Computed values

HfSiGe2 (P3m1) | DFT (PBEsol) (remark: doubtful: it includes the strain energy of another functional's geometry) | formation energy 0.37 eV per atom
SnWO5 (I4mm) | DFT (PBEsol) | V/N 18.7 Å³/atom
Sb2Te3, 2D sheet | BLYP | frequency of the lowest Γ-point optical mode (negative values denote imaginary frequencies) 37.31 cm^-1
Ca2ScNbO6 (P4/mmm) | r2SCAN meta-GGA | V/N 12.9 Å³/atom
rutile SnO2 (P42/mnm) | DFT (PBE) | computed VBM–CBM gap 0.27 eV [experiment: band gap = 3.6 eV (n-type)]
FeMnSSe (R3m) | HSEsol | maximum local spin moment 4.106 μB
ScGaN2 (Pmmn) | DFT (PBE) | D_calc 5.542 g/cc | average nearest-neighbor distance 2.154 Å | lattice constant a 3.114 Å | lattice constant b 4.490 Å | c 6.116 Å | average distance from the Ga site to its 6 nearest neighbors 2.179 Å
KI (Fm-3m) | PBE+SOC | electron effective mass m* 0.33 m_0 [experiment: electron mass = 0.536 m_e (polaron mass, cyclotron resonance)]
AlCu (P4/nmm), with the lattice vectors of NiCu | DFT (PBEsol) | N(E) within ~0.2 eV of EF 0.340 states/eV per atom | average Fermi velocity 8.310 10⁵ m/s
ScCu2GaO4 (P-3m1), biaxially strained by +1.5% in the (0001) plane | HSE06 hybrid DFT | computed VBM–CBM gap 2.20 eV
Y2In3N5 (R-3m) | DFT (PBE) | electron effective mass m* 0.15 m_0
InGaSb2 (P3m1) | DFT (PBEsol) (remark: without LO-TO splitting) | top zone-centre optical mode 205 cm^-1
Cr2F3Cl3, 2D sheet | DFT (PBEsol) (remark: doubtful) | EA 4.73 eV
W2SSeTe2 (P3m1), biaxially strained by +1.5% in the (0001) plane | r²SCAN+D3(BJ) | V/N 22.7 Å³/atom
CaPbTi2O6 (P4/mmm), with the lattice vectors of CaPbNb2O6 | vdW-DF-cx | computed VBM–CBM gap 1.71 eV
Bi3AsSe6, 2D sheet, uniaxially strained by +2.4% along a shortest lattice vector | DFT (PBE) (remark: doubtful) | mh* (harmonic average over directions) 1.471 m_0
orthorhombic CsPbBr3 | DFT (PBEsol) | V/N 36.7 Å³/atom [experiment: volume = 39.66 Å³/atom (293 K, diffraction)]
InGaP2 (P3m1), +1% uniaxial deformation along [11-20] | PBE+D3(BJ) | V/N 23.4 Å³/atom
trigonal Se (P3_121), biaxially strained by +3% in the (0001) plane, cell otherwise fixed | MACE-MPA-0+D3(BJ) (machine-learned potential) (remark: without LO-TO splitting) | top zone-centre optical mode 215 cm^-1 [experiment: unstrained Se (trigonal, P3121): highest zone-centre phonon = 237 cm⁻¹ (A1 mode, Raman scattering)]
Sr2ZrSnO6 (P4/mcc) | DFT (PBEsol) | formation energy -2.89 eV per atom
TiSi5N8 (I-4) | PET-OMat-S (machine-learned potential) | V/N 10.3 Å³/atom
Ba2TiSnO6 (P4/mmm), -0.75% biaxial strain in the (001) plane | DFT (PBEsol) | lattice constant a 5.673 Å | c 4.083 Å | D_calc 6.789 g/cc | average nearest-neighbor distance 2.155 Å | shortest center-to-vertex distance in the Ti coordination polyhedron 1.950 Å | longest center-to-vertex distance in the Ti coordination polyhedron 2.041 Å
SrCaHf2O6 (P4/mmm) | HSE06@PBE | computed VBM–CBM gap 5.62 eV
AgMnP2O7 (P2_1) | r2SCAN meta-GGA | magnetic moment 0.36 μ_B/atom
ZnCd3S4 (Amm2), Ima2 order | PET-MAD-S 1.6 (machine-learned potential) | relative energy vs. P-43m ordering 11.05 meV atom⁻¹
β1-Ni3Si, biaxially strained by +2% in the (001) plane | AM05 (remark: doubtful) | N(E) within ~0.2 eV of EF 0.460 states/eV per atom
SiGe7 (P3m1), -3% uniaxial deformation along [0001] | PET-OMAD-S (machine-learned potential) (remark: without LO-TO splitting) | top zone-centre optical mode 395 cm^-1
fct CoPt, P = 3 GPa | DFT (PBEsol) | lattice constant a 2.648 Å | c 3.640 Å | D_calc 16.52 g/cc | average nearest-neighbor distance 2.611 Å | shortest center-to-vertex distance in the Pt coordination polyhedron 2.611 Å | longest center-to-vertex distance in the Pt coordination polyhedron 2.648 Å [experiment: CoPt (P4/mmm) at ambient pressure: a = 2.691, c = 3.684 Å (diffraction); CoPt (phase not stated) at ambient pressure: density = 15.7 g/cm³ (X-ray density)]
zinc-blende SiGe (F-43m) | DFT-LDA (remark: doubtful: it includes the strain energy of another functional's geometry) | ΔE relative to P3m1 -10.35 meV atom⁻¹
WMoSe4, 2D sheet, +1.5% in-plane uniaxial strain perpendicular to the shortest lattice vector | GFN1-xTB (tight binding) (remark: without LO-TO splitting) | top zone-centre optical mode 306 cm^-1
Ga3P2As (P3m1) | GFN1-xTB (tight binding) | V/N 23.0 Å³/atom
Sc2Al3BN6 (P3m1) | optB88-vdW | electron effective mass m* 0.69 m_0